{"formula": "Fr2KYCl6", "sg": "Fm-3m", "xc": "PET-MAD-S 1.6 (machine-learned potential)", "remark": "without LO-TO splitting", "highest Γ-point phonon frequency [cm⁻¹]": 275}
{"formula": "Ga4Al3PAs6", "sg": "R3m", "case": "on the lattice of In4Al3PAs6", "xc": "DFT (r2SCAN)", "remark": "without LO-TO splitting", "highest Γ-point phonon frequency [cm⁻¹]": 364}
{"formula": "Si3GeO8", "sg": "Pmmm", "xc": "PET-OMAD-S (machine-learned potential)", "remark": "without LO-TO splitting", "highest Γ-point phonon frequency [cm⁻¹]": 902}
{"formula": "FeNb5", "sg": "P4/mmm, No. 123", "case": "+1.6% biaxial strain parallel to (001)", "xc": "hybrid DFT (HSE06)", "remark": "without LO-TO splitting", "highest Γ-point phonon frequency [cm⁻¹]": 229}
{"formula": "ordered Cd0.25Hg0.75Te", "sg": "Amm2, No. 38", "xc": "PBEsol+D3", "remark": "without LO-TO splitting", "highest Γ-point phonon frequency [cm⁻¹]": 164}
{"formula": "Ba4SiGeTe4Se4", "sg": "Pm, No. 6", "xc": "DFT (r2SCAN)", "remark": "without LO-TO splitting", "highest Γ-point phonon frequency [cm⁻¹]": 407}
{"formula": "NaPS2", "sg": "C2/c, No. 15", "xc": "PET-OMat-S (machine-learned potential)", "remark": "without LO-TO splitting", "highest Γ-point phonon frequency [cm⁻¹]": 464}
{"formula": "Ni5Ta", "sg": "Cmmm, No. 65", "case": "-1.5% biaxial strain parallel to (001)", "xc": "DFT (r2SCAN)", "remark": "without LO-TO splitting", "highest Γ-point phonon frequency [cm⁻¹]": 285}
{"formula": "CuYSi", "sg": "P-62m, No. 189", "xc": "DFT-PBEsol", "remark": "without LO-TO splitting", "highest Γ-point phonon frequency [cm⁻¹]": 352}
{"formula": "ordered GeS0.2Te0.8", "sg": "C2/m, No. 12", "xc": "DFT-PBEsol", "remark": "without LO-TO splitting", "highest Γ-point phonon frequency [cm⁻¹]": 165}
{"formula": "SnIn2ZnN4", "sg": "I-4, No. 82", "case": "+6.75% shear, axes [100] and [001]", "xc": "N12", "remark": "without LO-TO splitting", "highest Γ-point phonon frequency [cm⁻¹]": 612}
{"formula": "Ga2TiMg", "sg": "P4/mmm, No. 123", "xc": "PET-OMAD-S (machine-learned potential)", "remark": "without LO-TO splitting", "highest Γ-point phonon frequency [cm⁻¹]": 312}
{"formula": "Rb2CsP", "sg": "Fm-3m, No. 225", "case": "at the lattice parameters of CsRb2As", "xc": "HSE12s", "remark": "without LO-TO splitting", "highest Γ-point phonon frequency [cm⁻¹]": 92}
{"formula": "LiZn2AlSe4", "sg": "I-4", "xc": "PET-MAD-S 1.6 (machine-learned potential)", "remark": "without LO-TO splitting", "highest Γ-point phonon frequency [cm⁻¹]": 385}
{"formula": "In2MgSiN4", "sg": "I-42m, No. 121", "xc": "DFT (r2SCAN)", "remark": "without LO-TO splitting", "highest Γ-point phonon frequency [cm⁻¹]": 776}
{"formula": "GaCl2I", "sg": "C2/m, No. 12", "case": "pressurized to 1.5 GPa", "xc": "r2SCAN+D3(BJ)", "remark": "without LO-TO splitting", "highest Γ-point phonon frequency [cm⁻¹]": 420}
{"formula": "Cs2MgI2Cl2", "sg": "I4/mmm", "case": "-0.75% uniaxial strain along [100]", "xc": "DFT-PBEsol", "remark": "without LO-TO splitting", "highest Γ-point phonon frequency [cm⁻¹]": 221}
{"formula": "NbNaCs2Se4", "sg": "I-42m, No. 121", "xc": "SevenNet-0 (machine-learned potential)", "remark": "without LO-TO splitting", "highest Γ-point phonon frequency [cm⁻¹]": 299}
{"formula": "TaLaCa2O6", "sg": "C2/m, No. 12", "case": "+3.38% shear, axes [100] and [010]", "xc": "DFT-PBEsol", "remark": "without LO-TO splitting", "highest Γ-point phonon frequency [cm⁻¹]": 763}
{"formula": "Ga5N3As2", "sg": "R3m, No. 160", "case": "-2% biaxial strain parallel to (10-10)", "xc": "CHGNet 0.3.0 (machine-learned potential)", "remark": "without LO-TO splitting", "highest Γ-point phonon frequency [cm⁻¹]": 508}
{"formula": "Ni2YSi2", "sg": "I4/mmm, No. 139", "xc": "PET-OMat-S (machine-learned potential)", "remark": "without LO-TO splitting", "highest Γ-point phonon frequency [cm⁻¹]": 393}
{"formula": "Hf2SiO", "sg": "P6_3/mmc, No. 194", "case": "+1.5% biaxial strain parallel to (0001)", "xc": "SG4", "remark": "without LO-TO splitting", "highest Γ-point phonon frequency [cm⁻¹]": 453}
{"formula": "wurtzite-stannite Cu2CdSiS4", "xc": "SevenNet-l3i5 (machine-learned potential)", "remark": "without LO-TO splitting", "highest Γ-point phonon frequency [cm⁻¹]": 487}
{"formula": "HfBa2Se4", "sg": "I4/mmm, No. 139", "case": "+1% biaxial strain parallel to (001)", "xc": "DFT (r2SCAN)", "remark": "without LO-TO splitting", "highest Γ-point phonon frequency [cm⁻¹]": 217}
{"formula": "Hg4BeS3Te2", "sg": "R3m, No. 160", "xc": "SevenNet-l3i5 (machine-learned potential)", "remark": "without LO-TO splitting", "highest Γ-point phonon frequency [cm⁻¹]": 449}
{"formula": "VIrSi", "sg": "F-43m", "xc": "DFT-PBEsol", "remark": "without LO-TO splitting", "highest Γ-point phonon frequency [cm⁻¹]": 319}
{"formula": "Co2MnMg", "sg": "P4/mmm, No. 123", "case": "-2.25% biaxial (001) strain at constant perpendicular cell length", "xc": "hybrid DFT (HSE06)", "remark": "doubtful: it relaxed to a cell whose proportions differ from the given one's by over 8%; without LO-TO splitting", "highest Γ-point phonon frequency [cm⁻¹]": 267}
{"formula": "ZnCuNb", "sg": "Cmcm, No. 63", "xc": "MACE-MPA-0 (machine-learned potential)", "remark": "without LO-TO splitting", "highest Γ-point phonon frequency [cm⁻¹]": 241}
{"formula": "B3 ZnO", "case": "-2.4% axial strain in the [110] direction", "lab value": "unstrained ZnO (P63mc): highest zone-centre phonon 551.7 cm⁻¹ (single crystal, 10 K, inelastic neutron scattering)", "xc": "DFT-PBEsol", "remark": "without LO-TO splitting", "highest Γ-point phonon frequency [cm⁻¹]": 403}
{"formula": "PdZr2P3", "sg": "P-4m2, No. 115", "xc": "PET-MAD-S 1.6 (machine-learned potential)", "remark": "without LO-TO splitting", "highest Γ-point phonon frequency [cm⁻¹]": 322}
{"formula": "Sn4GeSi3", "sg": "R3m", "xc": "DFT (LDA)", "remark": "without LO-TO splitting", "highest Γ-point phonon frequency [cm⁻¹]": 452}
{"formula": "PtWZr6", "sg": "I4/mmm, No. 139", "xc": "DFT-PBEsol", "remark": "without LO-TO splitting", "highest Γ-point phonon frequency [cm⁻¹]": 201}